DFT results

| compound | space group | system | functional | result | experiment |
|---|---|---|---|---|---|
| FrKF2 | R-3m | -2.4% (0001) biaxial strain | CAM-B3LYP | theoretical bandgap energy 10.09 eV | - |
| InGa3Sb3As | P3m1 | - | r²SCAN+D3(BJ) | density of electronic states g(E) within roughly 0.2 eV on either side of the Fermi level 0.043 states/eV per atom | - |
| ScSeF | P63/mmc | on the lattice of YSeF | GGA-PBEsol | theoretical minimum direct energy gap 1.184 eV | - |
| RbZnScBr6 | P312 | - | PET-OMAD-S (machine-learned potential) | lowest q = 0 optical phonon frequency ν_opt (minus sign if imaginary) 41.50 cm^-1 | - |
| MgZn2O3 | I4/mmm | under an applied pressure of 4.5 GPa | mBJ | theoretical bandgap energy 3.57 eV | MgZn2O3 (alloy, P63mc): band gap 3.99 eV (film, optical transmission) |
| LiGdPtGe2 | I-4m2 | - | HSE | enthalpy of formation -0.89 eV/atom | - |
| BaRhO6I | P312 | +4.5% [11-20]/[0001] shear strain | HSE | theoretical bandgap energy 3.36 eV | - |
| hexagonal gadolinium oxide | P-3m1 | - | SevenNet-0 (machine-learned potential) | highest phonon frequency at q = 0 for the cell used in the calculation 551.2 cm^-1 | - |